compound & symmetry & system & method & remark & result & lab value \\
\hline
Hf3NbO8 & Cmmm & +1% uniaxial strain parallel to [001] & MACE-MPA-0 (machine-learned potential) & - & energy relative to the unstrained cell 0.683 meV/atom; uniaxial stress, positive in tension 1.994 GPa & - \\
C2H6Hg2O6S2 & C2/c & at 4.5 GPa & r2SCAN+D3(BJ) & without LO-TO splitting & top optical phonon 3204 cm-1 & - \\
Pd2CoNiSb8 & P-1 & - & r2SCAN+rVV10 & - & volume 21.4 Å³/atom & - \\
Au5GeZn4 & P4/mmm & at 16 GPa & HISS & - & volume 14.7 Å³/atom & - \\
BiGaO6S & P312 & - & r2SCAN meta-GGA & - & mean electron mass 0.70 m_e & - \\
ordered Mg0.5Cd0.5Se & P-4m2 & at the lattice parameters of MgCdS2 & DD-r2SCANH & - & theoretical band gap 3.31 eV & - \\
NbPt3 & Pmmn & - & PET-MAD-S 1.6 (machine-learned potential) & - & volume 15.7 Å³/atom & NbPt3 (P21/m): volume 15.35 Å³/atom (diffraction) \\
Al2SnTe & I-42d & at the lattice parameters of Al2SnSe & r2SCAN meta-GGA & - & elastic constant C13 64.63 GPa; elastic constant C33 103.7 GPa; elastic constant C44 35.34 GPa; Poisson's ratio (Hill average) 0.344; longitudinal speed of sound in a polycrystal 4.943 km/s; transverse speed of sound in a polycrystal 2.411 km/s & - \\
BaPb & P63/mmc & - & vdW-DF-C09 & - & volume 43.2 Å³/atom & - \\
Se2W5 & I4/mmm & - & GFN1-xTB (tight binding) & doubtful: it relaxed to a cell whose proportions differ from the given one's by over 8%; without LO-TO splitting & top optical phonon 186 cm-1 & - \\
LiO & P63/mmc & initialized in the wurtzite phase & TM & doubtful & mean Fermi velocity 1.845 10⁵ m/s & - \\
ordered LiMg0.5Cd0.5Sb & P-4m2 & at the lattice parameters of Li2MgCdBi2 & DFT (PBEsol) & - & elastic Debye temperature 259.2 K & - \\
Fe3As2O8 & P-1 & - & MACE-MPA-0 (machine-learned potential) & - & volume 13.3 Å³/atom & - \\
CH4N2S & P21/c & at 4 GPa & r2SCAN+D3(BJ) & doubtful & hole mass (harmonic mean over directions) 1.915 m_e & - \\
Al7P6Sb & R3m & - & PET-OMat-S (machine-learned potential) & - & shear modulus (Hill average) 42.28 GPa; Young's modulus (Hill average) 106.8 GPa; elastic constant C11 134.8 GPa; elastic constant C12 47.33 GPa; elastic constant C13 38.80 GPa; elastic constant C33 155.1 GPa & - \\
BeHgSe5Zn3 & Imm2 & - & PET-OMAD-S (machine-learned potential) & - & energy of formation -0.58 eV/atom & - \\